Computed values

| compound | space group | case | measured | method | remark | mean atomic volume [A^3/atom] |
|---|---|---|---|---|---|---|
| Ta₃NbW₂C₃ | P3m1 | - | - | GGA-PBEsol | - | 13.2 |
| Y₂MoCo₂ | Immm | - | - | GGA-PBEsol | - | 18.0 |
| RbLiHgTe2 | I-4m2 | - | - | MS0 | - | 32.4 |
| MgTe | F4̄3m | P = 4.5 GPa | MgTe (P63mc) at ambient pressure: volume = 33.00 Å³/atom (diffraction) | BLYP | - | 32.0 |
| Ga₅Al₂P₃Sb₄ | R3m | - | - | GGA-PBEsol | - | 24.9 |
| Y₆C₂N | C2/m | +1.5% biaxial strain parallel to (010) | - | GGA-PBEsol | - | 22.0 |
| CaZn₇O₁₂ | Im3̄ | +2% biaxial strain parallel to (001) | - | SevenNet-0 (machine-learned potential) | - | 11.1 |
| delafossite ScCuO2 | R-3m | +3% biaxial strain in the (0001) plane | unstrained ScCuO2 (R-3m): volume = 12.75 Å³/atom (diffraction) | TPSS | - | 13.6 |
| NbWCN | Pm | -1.5% biaxial strain in the (001) plane | - | PET-MAD-S 1.6 (machine-learned potential) | - | 12.7 |
| CrF₆ | R3̄ | +0.75% biaxial strain parallel to (112̄0) | - | rev-vdW-DF2 | doubtful: two programs disagree under rev-vdW-DF2 | 12.8 |
| Rb3Ag3As2 | R-3m | - | - | PET-OMat-S (machine-learned potential) | - | 31.8 |
| Li₂O | Pnma | P = 4 GPa | Li2O (Fm-3m) at ambient pressure: volume = 8.26 Å³/atom (diffraction) | HSE06 | - | 7.2 |